We ran SevenNet-0 (machine-learned potential) on monoclinic Cs₃Mg₃BrCl₈ [#8] and found that its volume is 29 Å³/atom.
When cubic perovskite potassium zinc fluoride is calculated with PET-MAD-S 1.6 (machine-learned potential), the volume is 13 Å³/atom. As measured, it has a volume of 13.29 Å³/atom (diffraction).
When rhombohedral Na₂TaNbS₆ [#146] is calculated with AM05, the volume is 22 Å³/atom.
We ran MACE-MPA-0 (machine-learned potential) on orthorhombic Zn₃SeTe₂ [#44] and found that its volume is 28 Å³/atom.
We ran SevenNet-0 (machine-learned potential) on MoAl12 [Im-3] and found that its volume is 17 Å³/atom.
We ran GGA-PBEsol on TaGe2 [P6222] and found that its volume is 16 Å³/atom. As measured, it has a volume of 15.79 Å³/atom (diffraction).
We ran GGA-PBE on zincblende gallium antimonide [#216] and found that its volume is 30 Å³/atom.
When orthorhombic Si₃C₂Ge [#44] is calculated with PET-OMAD-S (machine-learned potential), the volume is 13 Å³/atom.
When orthorhombic Sc₃Al₂N₅ [#71] is calculated with GGA-PBEsol, the volume is 10 Å³/atom.
When tetragonal indium bismuthide (InBi) [#129] is calculated with GGA-PBE, the volume is 31 Å³/atom. When it is measured, the volume is 29.88 Å³/atom (diffraction).
When orthorhombic LiInNb₂N₄ [#22] is calculated with SevenNet-0 (machine-learned potential), the volume is 11 Å³/atom.
We ran PET-OMAD-S (machine-learned potential) on trigonal GaAl₃N₄ [#156] and found that its volume is 11 Å³/atom.
We ran GGA-PBEsol on trigonal Ga₂AlSbAs₂ [#156] and found that its volume is 25 Å³/atom.
We ran SCAN on orthorhombic Mg₃SbAs [#67] and found that its volume is 26 Å³/atom.
We ran PET-OMat-S (machine-learned potential) on monoclinic Ga₃Al₂P₅ [#8] and found that its volume is 21 Å³/atom.
When hexagonal CoFe [#187] is calculated with GGA-PBE (remark: doubtful), the volume is 10 Å³/atom. In the lab, CoFe (Pm-3m) shows a volume of 11.66 Å³/atom (diffraction).
We ran GGA-PBEsol on hcp scandium and found that its volume is 24 Å³/atom. As measured, Sc (P63/mmc) has a volume of 24.81 Å³/atom (diffraction).
When tetragonal K₂ClI [#123] is calculated with PET-OMAD-S (machine-learned potential), the volume is 37 Å³/atom.
When orthorhombic SrCaH₄ [#31] is calculated with GGA-PBE, the volume is 13 Å³/atom.
When monoclinic ZrTiSnSe₆ [#8] is calculated with PBE+D3(BJ), the volume is 24 Å³/atom.
We ran GGA-PBE on orthorhombic GeHf₂O₆ [#21] and found that its volume is 23 Å³/atom.
We ran GGA-PBEsol on trigonal SrCa₃Mg₈ [#156] and found that its volume is 28 Å³/atom.
When monoclinic In₃Ga₃As₂P₄ [#8] is calculated with MACE-MPA-0 (machine-learned potential), the volume is 25 Å³/atom.
When NaCl-type tin selenide is calculated with rev-vdW-DF2, the volume is 27 Å³/atom. Experiment gives it a volume of 27.27 Å³/atom (diffraction).